DFT results

| Crystal | Symmetry | Case | Theory | Remark | Top optical phonon [cm-1] | observed |
|---|---|---|---|---|---|---|
| Y4SiO8 | C2/m | - | MACE-MPA-0 (machine-learned potential) | without LO-TO splitting | 918 | - |
| Bi4Sb2S9 | Cm | - | PET-OMat-S+D3(BJ) (machine-learned potential) | without LO-TO splitting | 274 | - |
| CO2 | Pbcn | - | vdW-DF3-opt2 | without LO-TO splitting | 2400 | CO2 (alpha-CO2 (cubic), Pa-3): highest zone-centre phonon 2344 cm⁻¹ (film, 65 K, infrared transmission spectroscopy) |
| Ti4Co2AuIn4 | P2/m | - | SevenNet-l3i5 (machine-learned potential) | without LO-TO splitting | 253 | - |
| LiNbRhTl | F-43m | - | r²SCAN | without LO-TO splitting | 391 | - |
| Ni4Cu3Zn | I4/mmm | - | MACE-MPA-0 (machine-learned potential) | without LO-TO splitting | 237 | - |
| RuAs4 | C2221 | - | LDA | without LO-TO splitting | 305 | - |
| C6H12N2S4 | P-1 | at p = 1 GPa | r2SCAN+D3(BJ) | doubtful: the cell may not be fully relaxed; without LO-TO splitting | 3267 | - |
| WPdSi | Pnma | - | r²SCAN | doubtful: it relaxed to a cell whose proportions differ from the given one's by over 8%; without LO-TO splitting | 424 | - |
| CaLa2O4 | Cmcm | - | SevenNet-l3i5 (machine-learned potential) | without LO-TO splitting | 498 | - |
| Sc4RuPd2Zn | R-3m | - | HSE06 | without LO-TO splitting | 258 | - |
| K2TlAs | Amm2 | - | PBEsol | without LO-TO splitting | 159 | - |
| PtAuAs2 | P-3m1 | - | PBEsol | without LO-TO splitting | 172 | - |
| Ba3In2Se6 | I4/mmm | - | MACE-MPA-0 (machine-learned potential) | without LO-TO splitting | 230 | - |
| TaTiV2Pd12 | I4/mmm | - | MACE-MPA-0 (machine-learned potential) | without LO-TO splitting | 234 | - |
| Sr2Pd3ZnGe4 | P-4m2 | - | PBEsol | without LO-TO splitting | 208 | - |